crystal; symmetry; system; theory; remark; average volume per atom [Å^3/atom]; measured
monoclinic ordered AgSnSi₀.₅Ge₀.₅Se₄; C2; (010) biaxial strain, ε = -3%; DFT-PBEsol; -; 27.5; -
AsSe; C2/c; at 3 GPa; r2SCAN+D3(BJ); -; 23.8; AsSe (P21/c) at ambient pressure: volume 26.68 Å³/atom (diffraction)
TiPd2; I4/mmm; -1.5% uniaxial strain along [100]; MACE-MPA-0 (machine-learned potential); -; 15.6; -
orthorhombic O₂Se; Pmc2₁; at 1 GPa; r2SCAN+D3(BJ); -; 13.5; O2Se (P42/mbc) at ambient pressure: volume 14.75 Å³/atom (286 K, diffraction)
monoclinic Ag₄Au₃Mg₂; C2/m; at 10 GPa; SevenNet-0 (machine-learned potential); -; 16.6; -
monoclinic Ge₂PtSe₂Te₂; C2/m; -; vdW-DF-cx; -; 25.2; -
AuCu3-type Al₃U; -; +1.5% uniaxial deformation along [001]; DFT (r2SCAN); not the ground state; 19.9; unstrained Al3U (Pm-3m): volume 19.23 Å³/atom (diffraction)
wurtzite InSb; -; -; WC; -; 34.5; InSb (F-43m): volume 33.85 Å³/atom (diffraction)